Computed values

FeAg12In3 (P4/mmm); MACE-MPA-0 (machine-learned potential); elastic stiffness coefficient c44: 32.70 GPa; VRH Poisson's ratio: 0.377; aggregate compressional wave velocity VP: 3.292 km s⁻¹; speed of sound (shear waves, polycrystal): 1.463 km s⁻¹; Debye characteristic temperature from elastic data: 186.2 K
SnH7N3O3 (P21/c, No. 14); RS-DDH; calculated band gap Eg: 7.37 eV
Fe5Co4Pt (P4/mmm), +3.6% uniaxial strain along [001]; DFT (PBEsol); near-Fermi-level density of states (DOS, window half-width ≈ 0.2 eV): 0.795 states/eV per atom; spin polarization P close to the Fermi level: -57.81 %; largest local spin magnetic moment μ_spin: 2.784 μ_B; strain-induced change in total energy: 5.131 meV/atom; uniaxial stress (+ tensile, − compressive): 4.162 GPa
CrPt4Zn (P4/mmm); hybrid DFT (HSE06) (remark: not the ground state); calculated band gap Eg: 0.00 eV
Pb6Se5Te (P-3m1, No. 164); PET-OMAD-S (machine-learned potential); heat of formation: -0.50 eV/atom
BaMg3Ge8O20 (Pm, No. 6); DFT (r2SCAN); calculated band gap Eg: 3.04 eV
CdZnSe2 (Amm2, No. 38); PBEsol+SOC; near-Fermi-level density of states (DOS, window half-width ≈ 0.2 eV): 0.144 states/eV per atom
MgAuSb (F-43m), +1% biaxial strain in the (001) plane; hybrid DFT (HSE06); average volume per atom: 22.7 Å³/atom
C22H10Cl4N2 (P-1, No. 2), at 2 GPa; rVV10; average volume per atom: 10.9 Å³/atom; vs lab value: C22H10Cl4N2 (P-1) at ambient pressure: volume = 12.57 Å³/atom (174 K, diffraction)
CaPb4Se5 (I4/m); hybrid DFT (HSE06); average volume per atom: 28.9 Å³/atom
InScGe2O7 (C2/m, No. 12); HSE06+BSE; reflectance R at λ = 589 nm: 9.820 %; refractive index at a wavelength of 589 nm: 1.913
GeSb4Se7 (P-3m1, No. 164), +1.5% uniaxial strain along [1-100]; r²SCAN+rVV10; a-axis lattice constant: 4.061 Å; unit-cell parameter c: 22.40 Å; calculated density: 5.828 g/cc; mean nearest-neighbor separation: 2.813 Å; shortest Se–neighbor distance in the first coordination shell: 2.787 Å; maximum distance from Se to its first-shell neighbors: 3.003 Å
Hf2SnGeO8 (Cmmm), on the lattice of Hf2TiGeO8; evGW0@PBEsol; calculated lowest direct bandgap: 4.278 eV
Ga2Al2N3P (Cm, No. 8), -1% uniaxial strain along [001]; DFT (r2SCAN); calculated lowest direct bandgap: 0.284 eV
TaV5Nb (P-1); DFT (PBEsol); near-Fermi-level density of states (DOS, window half-width ≈ 0.4 eV): 1.484 states/eV per atom
Sc2O2Se (Immm, No. 71); LAK; CBM effective mass: 1.53 m_e